DFT results

PBEsol+DMFT predicts that Sc3NiAl5(10-10) surface (space group P-62m) (5.8 Å thick film) has a computed band gap of 0.00 eV.

TM gives NaPoSe2 (space group I4_1/amd) a computed band gap of 0.00 eV.

r2SCAN gives Ge5Si (space group C2/m) a computed band gap of 0.59 eV.

HSE06 predicts that Pt2AgGa2(100) surface (space group P4/mbm) (3.7 Å thick film) has a computed band gap of 0.00 eV.

PBEsol+DMFT gives the (010) surface of Mn6Ga5Al (space group Cmmm) (11.4 Å film) a computed band gap of 0.00 eV.

v2-sregTM gives NdTeCl (space group P4/nmm) a computed band gap of 0.26 eV.

PBEsol predicts that Pd6InSn7 (space group Cm) has a computed band gap of 0.00 eV.

HSE06 predicts that W2IrRh (space group I4/mmm) has a computed band gap of 0.00 eV.

PBEsol gives the (110) surface of Fr3IrF6 (space group Fm-3m) (6.8 Å film) (remark: doubtful: the cells may differ in a second way, such as a distortion that only some of them made, so their differences needn't come from the stated change) a computed band gap of 1.43 eV.

GW (G0W0 from PBEsol) gives Cs3AgO (space group P6_3/mmc) a computed band gap of 2.20 eV.

HSE06 gives B2 KF(110) surface (11.2 Å thick film) a computed band gap of 6.24 eV. Measurements on bulk KF (Fm-3m) find a band gap of 10.9 eV.

revPBE0 gives Ba2AlSnAs (space group P2_1/m) a computed band gap of 1.16 eV.

PBEsol predicts that RbBrF2(11-20) surface (space group R-3m) (4.6 Å thick film) has a computed band gap of 3.33 eV.

PBEsol gives CuPdBiSe3(001) surface (space group P2_12_12_1) (6.7 Å thick film) a computed band gap of 0.53 eV.

HSEsol gives Li2CdGeS4(110) surface (space group Pmn2_1) (10.2 Å thick film) a computed band gap of 3.65 eV. Experimentally, bulk Li2CdGeS4 (Pmn21) has a band gap of 3.15 eV.

EV93 gives CsCuF3(100) surface (space group P4/mbm) (9.7 Å thick film) a computed band gap of 0.00 eV.

HISS gives a sheet of In2S3 (space group Pbam) (2 layers) a computed band gap of 2.89 eV. Experimentally, bulk In2S3 (β, I41/amd) has a band gap of 2.0 eV.

HISS predicts that a nanosheet of InGaSe2 (space group Pmm2) (2-layer-thick film) has a computed band gap of 2.40 eV.

HSE06 gives CsLaTe2 (space group R-3m) a computed band gap of 2.25 eV.

HSE06 predicts that YScAsTe(11-20) surface (space group R3m) (10.0 Å thick film) has a computed band gap of 0.00 eV.

PBEsol gives the (101) surface of Rh3Si (space group I4/mcm) (6.5 Å film) a computed band gap of 0.00 eV.

HSE06 predicts that TaW2Mo4 (space group Cm) has a computed band gap of 0.00 eV.

HISS predicts that the (010) surface of Y4Co4Ga (space group C2/m) (4.0 Å film) has a computed band gap of 0.00 eV.

r2SCAN gives RbCuCl3 (space group I4/mmm) a computed band gap of 0.00 eV.